| crystal | symmetry | system | theory | remark | result | lab value |
|---|---|---|---|---|---|---|
| In2SbSe | R-3m | - | PET-OMat-S (machine-learned potential) | - | lowest q = 0 optical phonon frequency ν_opt (minus sign if imaginary) 60.05 cm^-1 | - |
| Sr4In2Zn6Sn3Ge5 | Fmm2 | biaxial ε∥ = -1.5%, (001) plane | r2SCAN+rVV10 | - | volume 22.3 Å3/atom | - |
| TiMo4Co | C2/m | - | PET-OMat-S (machine-learned potential) | - | lowest q = 0 optical phonon frequency ν_opt (minus sign if imaginary) 127.8 cm^-1 | - |
| Rb2CsRuF6 | Fm-3m | - | TPSS | - | spin polarization ratio near the Fermi energy -100 %; largest on-site spin moment 0.825 μB | - |
| BaSr2Ag4 | Immm | - | HSE06 hybrid DFT | - | volume 32.1 Å3/atom | - |
| Ba5ZnCd5 | Amm2 | +1% biaxial strain in the (001) plane | HSE06 hybrid DFT | - | electronic density of states near the Fermi level (within about 0.4 eV) 0.793 states/eV per atom; ΔE vs. the undeformed cell 0.827 meV atom⁻¹; avg. in-plane stress (+ = tension) 0.346 GPa | - |
| BaAs3 | P21/c | on the lattice of BaP3 | DFT (PBEsol) | - | hole effective mass (harmonic mean over directions) 0.596 m₀; median photon energy of the optical transitions 2.328 eV | - |
| AuNiS2 | C2/c | - | DFT (PBEsol) | - | volume 16.6 Å3/atom | - |
| La4AlSbSe2 | P2/m | - | r2SCAN meta-GGA | - | electronic density of states near the Fermi level (within about 0.2 eV) 0.388 states/eV per atom; VRH shear modulus G 29.27 GPa; modulus of elasticity (Hill average) 74.92 GPa; polycrystalline Poisson's ratio ν (Hill average) 0.280; speed of sound (longitudinal, polycrystalline) 4.107 km/s; transverse elastic wave velocity in the polycrystal 2.271 km/s | - |
| PtRu2NiGe4 | Pm | - | WC | doubtful: it includes the strain energy of another functional's geometry | enthalpy of formation -0.34 eV atom⁻¹ | - |
| C4H8N3O4As | P1 | at 1 GPa | DSH | - | calculated VBM–CBM gap 6.35 eV | - |
| Co2PtAl3 | Cmmm | - | MACE-MPA-0 (machine-learned potential) | doubtful: it relaxed to a cell whose proportions differ from the given one's by over 8% | VRH shear modulus G 70.41 GPa; modulus of elasticity (Hill average) 188.3 GPa; polycrystalline Poisson's ratio ν (Hill average) 0.337; speed of sound (longitudinal, polycrystalline) 5.770 km/s; transverse elastic wave velocity in the polycrystal 2.859 km/s; Debye characteristic temperature from elastic data 409.9 K | - |
| AgHgPS4 | I-4 | - | r2SCAN meta-GGA | - | me* 0.27 m₀ | - |
| tetramanganese nitride (Mn4N) | Pm-3m | [111] axis strained uniaxially by -0.8% | DFT-LDA | - | volume 9.6 Å3/atom | unstrained Mn4N (Pm-3m): volume = 11.57 Å³/atom (diffraction) |
| CsInZnF6 | P312 | - | PET-MAD-S 1.6+D3(BJ) (machine-learned potential) | without LO-TO splitting | highest-frequency Γ mode without LO–TO splitting 482 cm^-1 | - |
| Fe5CoPd6 | Immm | - | r2SCAN meta-GGA | - | electronic density of states near the Fermi level (within about 0.4 eV) 0.608 states/eV per atom; spin polarization ratio near the Fermi energy -58.57 %; largest on-site spin moment 3.355 μB | - |
| NaZn2AlSe4 | I-42m | - | SG4 | - | lowest q = 0 optical phonon frequency ν_opt (minus sign if imaginary) 49.39 cm^-1 | - |
| Ti2SSe3 | - | sheet | DFT (PBEsol) | - | work function φ 5.38 eV | - |
| BeZn6S7 | R3m | - | WC | doubtful: it includes the strain energy of another functional's geometry | enthalpy of formation -0.84 eV atom⁻¹ | - |
| Co7Si | Fm-3m | - | r2SCAN meta-GGA | - | total magnetic moment per atom 1.44 Bohr magnetons per atom | - |
| C14H16Cl2N2O6 | P-1 | biaxial ε∥ = +1.2%, (100) plane | rVV10 | - | volume 9.6 Å3/atom | unstrained C14H16Cl2N2O6 (P-1): volume = 9.91 Å³/atom (180 K, diffraction) |
| Y6As2P3Te | C2/m | in the La6As2P3Te lattice | r2SCAN meta-GGA | - | electronic density of states near the Fermi level (within about 0.4 eV) 0.244 states/eV per atom; VRH shear modulus G 34.40 GPa; modulus of elasticity (Hill average) 77.27 GPa; polycrystalline Poisson's ratio ν (Hill average) 0.123; speed of sound (longitudinal, polycrystalline) 4.345 km/s; transverse elastic wave velocity in the polycrystal 2.848 km/s | - |
| Mn2AgSnS4 | I-42m | - | r2SCAN meta-GGA | - | total magnetic moment per atom 0.00 Bohr magnetons per atom | - |
| Hf3Si5C8 | P3m1 | - | SCAN | doubtful: the smearing may have much effect on the result | hole effective mass (harmonic mean over directions) 1.430 m₀ | - |
| NaCaIrH6 | P4/nmm | biaxial ε∥ = +0.8%, (001) plane | DD-RSH-CAM | - | calculated VBM–CBM gap 5.90 eV | - |
| Ca2FeNi3P4 | P-4m2 | - | r2SCAN meta-GGA | not the ground state | electronic density of states near the Fermi level (within about 0.2 eV) 0.445 states/eV per atom; spin polarization ratio near the Fermi energy -3.27 %; largest on-site spin moment 2.239 μB | - |
| Ca2AlGaN2 | P4mm | - | DFT (PBEsol) | - | volume 15.6 Å3/atom | - |
| FePdNi2N | P4/mmm | - | MACE-MPA-0 (machine-learned potential) | - | K0 178 GPa | - |
| ScP | P63/mmc | started as NiAs type | r2SCAN meta-GGA | - | volume 19.5 Å3/atom | ScP (Fm-3m): volume = 18.74 Å³/atom (diffraction) |
| Sc4RhAu2Ga | R-3m | at 1.5 GPa | DFT (PBEsol) | - | volume 17.9 Å3/atom | - |
| CoAu2SnIn | P3m1 | spins ferromagnetic | RPA@PBEsol | doubtful: it includes the strain energy of another functional's geometry | enthalpy of formation 0.00 eV atom⁻¹ | - |
| Ta4MoSi3C8 | P3m1 | - | PET-OMat-S (machine-learned potential) | without LO-TO splitting | highest-frequency Γ mode without LO–TO splitting 699 cm^-1 | - |